First-principles data

Q: What does DFT-HSE06 give for intermetallic Hf2NbZn in P4/mmm, no. 123?
A: The theoretical energy band gap is 0.00 eV.

Task: estimate the DFT-r2SCAN result for ordered Ga0.4Al0.6P in Imm2, no. 44.
Answer: theoretical energy band gap 1.87 eV

Q: What does PBEsol+DMFT give for intermetallic NiAgIn4 in P4/mmm, no. 123 (at p = 6 GPa)?
A: The theoretical energy band gap is 0.00 eV.

Task: estimate the vdW-DF-cx result for Ta2Ti2GeSi in P4mm, no. 99.
Answer: theoretical energy band gap 0.00 eV

Task: estimate the DFT-HSE06 result for ordered HgSe0.75Te0.25 in Cm, no. 8 (with the lattice vectors of Cd4Se3Te).
Answer: theoretical energy band gap 0.00 eV

Task: estimate the MS0 result for Hf3TaC2N2 in P4/mmm, no. 123.
Answer: theoretical energy band gap 0.00 eV

Task: estimate the DD-r2SCANH result for ordered SnS1.5Te0.5 in P-3m1, no. 164.
Answer: theoretical energy band gap 1.29 eV

Task: estimate the DD-RSH-CAM result for In3AlP3As in Amm2, no. 38 ((010) biaxial strain, ε = +1.2%).
Answer: theoretical energy band gap 1.50 eV

Q: What does sX-LDA give for SrNbNO2 in Ima2, no. 46?
A: The theoretical energy band gap is 1.08 eV.
Measurements on SrNbNO2 (alloy, I4/mcm) find a band gap of 1.9 eV (optical absorption edge).

Task: estimate the r2SCANh result for AgHg2InS4 (silver mercury indium sulfide) in I-42m, no. 121 (ε = +3% along [001], all other strain components zero).
Answer: theoretical energy band gap 0.83 eV

Task: estimate the OFR2 result for BaNbP2O8 in C2/m, no. 12 (uniaxial strain ε = +2.25% along [100]) (remark: doubtful: a missing or small moment may come from starting with too little spin, or none).
Answer: theoretical energy band gap 0.00 eV

Q: What does DFT-HSE06 give for intermetallic Ru2Co2Ni in P2/m, no. 10?
A: The theoretical energy band gap is 0.00 eV.

Q: What does r2SCAN-L give for LiAgS (lithium silver sulfide) in Cmme, no. 67?
A: The theoretical energy band gap is 2.03 eV.

Task: estimate the TASK result for intermetallic Sr2Pb in Fm-3m, no. 225.
Answer: theoretical energy band gap 1.20 eV

Task: estimate the HSE12 result for BaMg4Sn2Si in P4/mmm.
Answer: theoretical energy band gap 0.00 eV

Task: estimate the DFT-PBEsol result for Ca2OTe in P4/nmm, no. 129.
Answer: theoretical energy band gap 1.73 eV

Task: estimate the GW (G0W0@HSE06) result for ordered Cd0.75Hg0.25Te in R3m, no. 160 (ε = +2.25% along [1-100], all other strain components zero).
Answer: theoretical energy band gap 0.93 eV
Experimentally, Cd0.75Hg0.25Te (alloy, F-43m) has an optical gap of 1.15 eV (film, electrodeposited as x = 0.72, annealed at 300 C with Hg loss, optical absorption).

Task: estimate the DFT (LDA) result for Ti3MoSi2 (titanium molybdenum silicide) in Fmm2, no. 42.
Answer: theoretical energy band gap 0.00 eV

Task: estimate the DFT-HSE06 result for wurtzite BP (ε = +1.6% along [11-20], all other strain components zero).
Answer: theoretical energy band gap 1.72 eV
In the lab, unstrained BP (zinc blende, F-43m) shows a band gap of 2.0 eV.

Task: estimate the PBE0-1/3 result for CaGe4O9 in C2.
Answer: theoretical energy band gap 6.78 eV

Task: estimate the DFT-HSE06 result for PbSi4C in Imm2 (-1.2% uniaxial strain along [010]).
Answer: theoretical energy band gap 0.00 eV

Task: estimate the DFT-HSE06 result for SbGaS3 in R3c, no. 161.
Answer: theoretical energy band gap 1.14 eV

Task: estimate the DFT-PBEsol result for CsNaMg2As2 (cesium sodium magnesium arsenide) in P4mm, no. 99.
Answer: theoretical energy band gap 0.76 eV

Q: What does DFT-HSE06 give for intermetallic NbRuNiAl in I-4m2, no. 119 (at p = 4 GPa)?
A: The theoretical energy band gap is 0.00 eV.

Task: estimate the DFT-r2SCAN result for EuMn2As2 (europium manganese arsenide) in P-3m1, no. 164 (remark: not the ground state).
Answer: theoretical energy band gap 0.00 eV

Task: estimate the HSEsol result for MgCdSn2P2As2 in P1 (+3% uniaxial strain along [100], other dimensions held).
Answer: theoretical energy band gap 1.06 eV

Task: estimate the r2SCANh result for Hg2Mg4SeTe5 in P3m1, no. 156 (uniaxial strain ε = +1.6% along [11-20]).
Answer: theoretical energy band gap 0.72 eV

Q: What does r2SCAN0 give for BaCaCdSe3 in Cmcm (on the lattice of BaCaCdS3)?
A: The theoretical energy band gap is 3.61 eV.

Q: What does DFT-HSE06 give for RbK2ScCl6 in R-3 (+1% uniaxial strain along [11-20])?
A: The theoretical energy band gap is 5.85 eV.

Q: What does HSE06+D3(BJ) give for ordered Hf0.5Ti0.5S2 in P-3m1, no. 164 ((0001) biaxial strain, ε = +3.6%)?
A: The theoretical energy band gap is 1.09 eV.

Q: What does DFT-HSE06 give for Ca3Se2Te in P-3m1, no. 164 (at p = 2 GPa)?
A: The theoretical energy band gap is 2.24 eV.

Q: What does rVV10 give for HfZrTiTeO5 in P1, no. 1?
A: The theoretical energy band gap is 1.38 eV.